Computed values

r²SCAN predicts that NaBa3Sc2InAs2O5 [I-4m2] has a net magnetic moment μ of 0.00 μB/atom.
HSE06 fit to orders, Monte Carlo predicts that Cu1 Fe1 O5 Sr1 Tm1 [P4mm] (couplings: orders-hse06, transition: Néel, kelvin: 300) (remark: classical, and 765 K with the quantum factor) has a Néel point from a fit to magnetic orders with the HSE06 hybrid functional of 344 K.
vdW-DF3-opt2 gives B4 Bi1 N4 [R3̄m] a volume of 13.1 Å³ per atom.
r2SCAN+DMFT at 600 K with a fixed double counting gives C5 Cr2 Si1 Ti4 [P6₃/mmc] (double counting: fixed, bands: r2scan, kelvin: 600) a DMFT magnetic-ion character of the band-edge states (lesser of the two edge values, 0 if there is no gap or a broad band defines it) of 0.00 %.
r²SCAN gives Mg3GaN3 [Cc] a net magnetic moment μ of 0.00 μB/atom.
r²SCAN gives Ga1 O1 Sc1 [Pc] a volume of 14.1 Å³ per atom.
r²SCAN predicts that ditungsten trinitride [P6₃/mcm] (spin polarisation off) has a volume of 10.8 Å³ per atom.
r²SCAN predicts that Cu1 Na1 O1 [I4/mmm] has a calculated density of 3.84 g/cc, an energy relative to competing phases of -49 meV per atom and a cohesion energy of 3.71 eV atom⁻¹.
Measurements on BaSbTe3 (P212121) find a volume of 35.51 Å³/atom (diffraction). HSEsol gives BaSbTe3 [P212121] a volume of 34.6 Å³ per atom.
r2SCAN+U predicts that SrV2O5 [C2/c] has an E_f of -2.80 eV atom⁻¹.
G0W0 from r2SCAN gives ZnGe₂(NH₃)₂(CH₃)₂S₄ [I2₁2₁2₁] (start: r²SCAN) a lowest direct r2SCAN+G0W0 bandgap of 5.52 eV and a smallest vertical gap minus band gap by single-shot GW on r2SCAN orbitals of 0.00 eV.
r2SCAN+rVV10 gives Al2 Ge1 Si1 Te6 [P3̄1m] a calculated density of 5.54 g/cc, an energy relative to competing phases of 119 meV per atom, a cohesion energy of 3.33 eV atom⁻¹ and a density of states at the Fermi level of 0.11 per eV per atom.